We ran QSGW on GaTaO4 (space group Cmmm) and found that its calculated band gap is 4.70 eV. When GaTaO4 (P2/c) is measured, the band gap is 4.61 eV (powder, diffuse reflectance).

When BiAlF6 (space group R-3) (external pressure of 16 GPa) is calculated with hybrid DFT (HSE06), the volume is 11.0 Å³/atom.